Simulation summary

wurtzite magnesium telluride, Ca replacing Mg, 1 of 18 replaced by HSE06 hybrid DFT => calculated width of the largest electronic gap close to E_F 3.334 eV, calculated occupied-unoccupied gap 3.334 eV [experiment: undoped MgTe (β, wurtzite, P63mc): band gap = 3.49 eV (direct)]
Cu₃Ag₃P₂S₈ [P1, triclinic], Hg replacing Cu (site 2 of 3), 1 of 6 replaced by DD-r²SCANH => calculated width of the largest electronic gap close to E_F 0.849 eV, calculated occupied-unoccupied gap 0.687 eV, net μ_spin per cell 1 Bohr magnetons, maximum site-projected spin moment 0.238 Bohr magnetons [experiment: undoped Ag1.5Cu1.5PS4 (alloy, Pmn21): band gap = 2.37 eV (diffuse reflectance)]
ordered RbSbS₀.₅Se₁.₅ [P1, triclinic], Br replacing Se (site 2 of 3), 1 of 12 replaced by DFT-LDA (remark: doubtful) => calculated width of the largest electronic gap close to E_F 0.638 eV
Ga₂In₄PAs₅ [Pm, monoclinic] by r2SCAN meta-GGA => calculated width of the largest electronic gap close to E_F 0.349 eV, calculated occupied-unoccupied gap 0.349 eV
PdGeS₃ [C2/m, monoclinic], Pt replacing Pd, Pt doping level: 25% by HSE06 hybrid DFT => calculated width of the largest electronic gap close to E_F 2.191 eV, calculated occupied-unoccupied gap 2.191 eV
Cs₂GeAs₂ [Ibam, orthorhombic] by r²SCAN+rVV10 => calculated width of the largest electronic gap close to E_F 1.188 eV, calculated occupied-unoccupied gap 1.188 eV
Al₂Ca₃P₄ [C2/c, monoclinic], Pb replacing Al, 1 of 8 replaced by r2SCAN meta-GGA => calculated width of the largest electronic gap close to E_F 0.641 eV, calculated occupied-unoccupied gap 0.254 eV
Hg₅CdS₆ [P1, triclinic] by PBEsol+D3(BJ) => calculated width of the largest electronic gap close to E_F 1.185 eV, calculated occupied-unoccupied gap 1.185 eV
ordered chalcopyrite zinc tin phosphide, Br replacing P, Br doping level: 5% by HSE06 hybrid DFT => calculated width of the largest electronic gap close to E_F 1.032 eV, calculated occupied-unoccupied gap 1.032 eV [experiment: undoped ZnSnP2 (chalcopyrite, I-42d): band gap = 1.45 eV]
In4Se3S [P-3m1], neutral Se vacancy (site 1 of 3), 48-atom cell by rVV10 => calculated width of the largest electronic gap close to E_F 0.471 eV, calculated occupied-unoccupied gap 0.471 eV
CaP₂N₄ [Cc, monoclinic], neutral antisite P on the N sublattice (site 3 of 4), 28-site supercell by DFT (PBEsol) => calculated width of the largest electronic gap close to E_F 2.865 eV, calculated occupied-unoccupied gap 2.865 eV
LiAuP2 [Cc], neutral P vacancy (4-fold site), 32-atom cell by HSE06 hybrid DFT => calculated width of the largest electronic gap close to E_F 0.852 eV, calculated occupied-unoccupied gap 0.000 eV